First-principles data

[PBEsol] zinc-blende AlP (F-43m): heat of formation = -0.58 eV/atom; vs experiment: formation enthalpy -39.8 kcal/mol (298 K)
[PBE] Zn3SSeTe (Imm2): heat of formation = -0.62 eV/atom
[PBE+U] Ni1 O9 Sn3 Sr2 (Fmm2): heat of formation = -2.24 eV/atom
[PBE+U] Sr2MoVO6 (Fmm2): heat of formation = -2.77 eV/atom
[PBE] Co1 Ru1 Si4 (R-3m) (remark: doubtful: it includes the strain energy of another functional's geometry): heat of formation = -0.34 eV/atom
[PET-OMat-S (machine-learned potential)] Ag2 Au3 Pd4 Sn3 (P-3m1): heat of formation = -0.26 eV/atom
[PBEsol] B2 Fe2 Mn1 Pt1 (Cmm2): heat of formation = -0.20 eV/atom
[PBEsol] SnGeBi2Te5 (P1), P1 order with 44% unlike pairs: heat of formation = -0.15 eV/atom
[PET-OMAD-S (machine-learned potential)] Hf5Al2C3 (R-3m): heat of formation = -0.79 eV/atom
[rSCAN] O4 Sn1 Zr1 (Pnc2): heat of formation = -2.82 eV/atom
[r²SCAN] TiIn (P-6m2) (remark: doubtful): heat of formation = -0.12 eV/atom
[r²SCAN] Hf1 O6 Sn1 Sr2 (I4/m): heat of formation = -3.08 eV/atom
[RPBE] tetragonal BaTiO3 (P4mm): heat of formation = -2.93 eV/atom; vs experiment: formation enthalpy -3.441 eV/atom (298 K, Barin's thermochemical tables)
[PBEsol] Ga1 La1 Ni2 Si1 (I4mm): heat of formation = -0.68 eV/atom
[AM05] Ca1 Fe2 Te4 (Imma) (remark: doubtful: it includes the strain energy of another functional's geometry): heat of formation = -0.15 eV/atom
[PBEsol] Al1 C1 Zn1 (F-43m): heat of formation = 0.80 eV/atom
[PET-OMAD-S (machine-learned potential)] Zr2CN (C2/m): heat of formation = -1.52 eV/atom
[PET-OMat-S (machine-learned potential)] Sn3 Zr5 (P6_3/mcm): heat of formation = -0.57 eV/atom; vs experiment: formation enthalpy -569.6 kJ/mol, or -0.7379 eV/atom (direct synthesis calorimetry)
[SevenNet-l3i5 (machine-learned potential)] Al2TaNbO8 (I-4): heat of formation = -2.75 eV/atom
[r²SCAN+D3(BJ)] ordered TaWSe3.5Te0.5 (P1): heat of formation = -0.68 eV/atom
[PBE] Li6CdCl8 (Fm-3m): heat of formation = -1.70 eV/atom
[MACE-MPA-0 (machine-learned potential)] InGa2Al3N6 (P3m1): heat of formation = -0.85 eV/atom
[PBE] TaMnFe4 (P63mc) (remark: doubtful: it includes the strain energy of another functional's geometry): heat of formation = -0.08 eV/atom
[PET-MAD-S 1.6 (machine-learned potential)] LiBiSe2 (P4mm): heat of formation = -0.76 eV/atom
[optB88-vdW] S1 Te1 W1 (P-6m2) (remark: doubtful: it includes the strain energy of another functional's geometry): heat of formation = -0.38 eV/atom
[SCAN] Cl8 Pd1 Pt1 (Imm2) (remark: doubtful: it includes the strain energy of another functional's geometry): heat of formation = -0.47 eV/atom
[MACE-MPA-0 (machine-learned potential)] Fe4 Mn1 V1 (P-6m2): heat of formation = 0.00 eV/atom
[PBE] Li1 Nb2 O6 Sc1 (P4/mmm): heat of formation = -2.42 eV/atom
[rev-vdW-DF2] ordered Al0.5In0.5N (P3m1): heat of formation = -0.49 eV/atom
[AM05] Cd1 P2 Pb1 (R3m) (remark: doubtful: it includes the strain energy of another functional's geometry): heat of formation = 0.16 eV/atom
[PBEsol] Co1 Mn1 Ni6 (R-3m): heat of formation = 0.08 eV/atom
[PBE] In1 S3 Ti2 (P-3m1): heat of formation = -1.11 eV/atom